Crystal, Symmetry, Case, Theory, Result, observed
Cu5In3O4, Cm, -, r²SCAN, formation energy -0.5 eV per atom, -
AgSbTi2O6, R3, "-2.25% biaxial strain in the (0001) plane, other dimensions held", GGA-PBE, computed smallest direct gap 2.525 eV, -
CaCu5-type Co5La, -, pressure: 12 GPa, GGA-PBE, volume 13 Å³ per atom, Co5La (P6/mmm) at ambient pressure: volume = 14.96 Å³/atom (diffraction)
SnGeSSe, Pm, +1.5% biaxial strain in the (001) plane, r²SCAN+rVV10, volume 25 Å³ per atom, -
As2Cl2FeNb, P-6m2, biaxially strained by +1% in the (0001) plane, r²SCAN+rVV10, net magnetic moment 0.4 μB per atom, -
BiCaLi, F-43m, -, MACE-MPA-0 (machine-learned potential), longitudinal speed of sound in a polycrystal 3.246 km/s; transverse speed of sound in a polycrystal 1.727 km/s; elastic Debye temperature 182.9 K, -
rock-salt tin telluride, Fm-3m, -, optB88-vdW, volume 34 Å³ per atom, volume = 31.11 Å³/atom (diffraction)
GeHfO6Zr, P3m1, -, r²SCAN, mean electron effective mass 1.25 electron masses, -